| compound | symmetry | method | remark | result | measured |
|---|---|---|---|---|---|
| BaGaO(BO$_{3}$) | C2/c, no. 15 | DFT (r2SCAN) | - | net magnetic moment μ 0.00 μ_B/atom | - |
| SnS grown at 700 °C (anion share 1) with Li at a doping level of 10^20.22 cm⁻³ | - | VASP (PBEsol with hybrid band edges) | - | log10 of the hole concentration in cm⁻³ 20.24; log₁₀ of the concentration of compensating charges in cm⁻³ 16.94 | - |
| ordered AlSe$_{0.5}$S$_{0.5}$ | R3m, no. 160 | rev-vdW-DF2 | - | net magnetic moment μ 0.00 μ_B/atom | - |
| silicon containing 10^18.7 gallium atoms per cm³, grown in a 10^−1 bar hydrogen atmosphere at 750 °C and then heat-treated at 300 °C | - | HSE (25% exact exchange in Si, 33% in Ge) defect energies with mass action | an upper limit | log₁₀ of the concentration of compensating charges in cm⁻³ 12 | - |
| LuOs$_{2}$BC | Cmcm, no. 63 | DFT (r2SCAN) | - | ΔE$_{f}$ -0.33 eV/atom | - |
| Ni$_{6}$InSb | Fm$\bar{3}$m, no. 225 | DFT (r2SCAN) | - | atomic volume 12.5 Å^3/atom | - |
| ThIr | Cmcm, no. 63 | DFT (r2SCAN) | - | mass per unit volume 15.02 g/cm^3; ΔE vs. competing phases -181 meV/atom; crystal binding energy relative to isolated atoms 7.62 eV/atom; total density of states (TDOS) at E$_{F}$ 0.59 per eV per atom | - |
| Sc$_{3}$ZnO | Pm$\bar{3}$m, no. 221 | DFT (r2SCAN) | - | net magnetic moment μ 0.00 μ_B/atom | - |
| PdGa5 | I4/mcm | DFT (r2SCAN) | - | atomic volume 17.1 Å^3/atom | volume = 17.33 Å³/atom (diffraction) |
| ordered Sr$_{0.5}$Ca$_{0.5}$O | R$\bar{3}$m, no. 166 | a fit to the RPA's screening (on r2SCAN's bands) | - | screening wavenumber 1.42 Å⁻¹ | - |
| HfO2: polar orthorhombic HfO2 with 2 Si added, and 2 Hf and 1 O removed, in charge state +2, structure ce8278 | - | DFT (r2SCAN) | - | energy difference ΔE with respect to the starting configuration -0.36 eV | - |
| xenotime-type ScPO$_{4}$ | - | DFT (r2SCAN) | - | ΔE$_{f}$ -3.16 eV/atom | - |